compound	space group	case	theory	remark	cell volume per atom [Å^3/atom]	observed
Al4SiO8	C2/m	-1.2% biaxial strain in the (001) plane	HSE06 hybrid DFT	-	9	-
In7GaP5Sb3	R3m	-	HSE06 hybrid DFT	-	28	-
Au2CdSiTe4	I-42m	-	PBEsol+D3(BJ)	-	30	-
OsTlBr6	R-3m	-	DFT (PBEsol)	-	30	-
Zr5Al4	P63/mcm	-	DFT (PBEsol)	-	19	-
C28H20N2O2S2	P21/c	-	r2SCAN+D3(BJ)	-	10	volume = 10.08 Å³/atom (123 K, diffraction)
Ag3SF2	Immm	-	vdW-DF-cx	-	16	-
rhombohedral LaCuO3	-	-	vdW-DF-cx	-	11	volume = 11.54 Å³/atom (diffraction)
ZnAuSb	P63mc	+1.5% biaxial strain in the (0001) plane	DFT (PBEsol)	-	22	-
silver arsenate	P-43n	-	r2SCAN meta-GGA	-	14	volume = 14.31 Å³/atom (diffraction)
Co7Au2	P-31m	-	DFT-LDA	-	12	-
BaFePtP2	F222	-4.5% uniaxial strain along [110]	HSE06 hybrid DFT	doubtful: it relaxed to a cell whose proportions differ from the given one's by over 8%	20	-
L10 FePd	P4/mmm	-	DFT-LDA	-	13	-
Sc4Ag2AuAl	R-3m	-	HSE06 hybrid DFT	-	20	-
WTi2Si2C5	R3m	at 2.5 GPa	DFT (PBEsol)	-	12	-
Hf4Se5S3	Pm	-	rVV10	-	25	-
Cr3Co	Pm-3n	-0.8% uniaxial strain along [001]	PET-OMat-S (machine-learned potential)	-	11	-
In2ZnSiO4	C2/m	-	r2SCAN meta-GGA	-	12	-
CdIrF6	R-3	-	DFT (PBEsol)	-	14	-
WC	P63/mmc	-	SCAN	-	10	WC (P-6m2): volume = 10.38 Å³/atom (diffraction)
Be3HgSe4	P-43m	-	DFT (PBEsol)	-	20	-
Li8Cu	I4/mmm	+2% biaxial strain in the (100) plane	DFT (PBEsol)	-	18	-
Cu5Al4	I4/mmm	-1% uniaxial strain along [100]	DFT (PBEsol)	-	13	-
cadmium tin phosphide	Amm2	-	DFT (PBEsol)	doubtful: it relaxed to a cell whose proportions differ from the given one's by over 8%	25	-
Ge2TeS3	C2	-	r2SCAN meta-GGA	-	27	-
CoNi5S8	F-43m	-	r2SCAN meta-GGA	-	15	-
Bi8Te3	R-3m	at 4 GPa	r2SCAN meta-GGA	-	33	-
CsCl-type CoGa	-	+1.5% biaxial strain in the (111) plane	DFT (PBEsol)	-	12	unstrained CoGa (Pm-3m): volume = 11.92 Å³/atom (diffraction)
HfNi2Sb	Fm-3m	-	DFT (PBEsol)	-	15	-
mercuric oxide	P3221	-	HSE06+D3	-	17	HgO (Imm2): volume = 16.13 Å³/atom (diffraction)
In8Al2P8BiSb	Pm	-1% biaxial strain in the (010) plane	PET-OMat-S (machine-learned potential)	-	27	-
Hf3Ta2N5	C2/m	+3.6% biaxial strain in the (001) plane	PET-MAD-S 1.6 (machine-learned potential)	-	12	-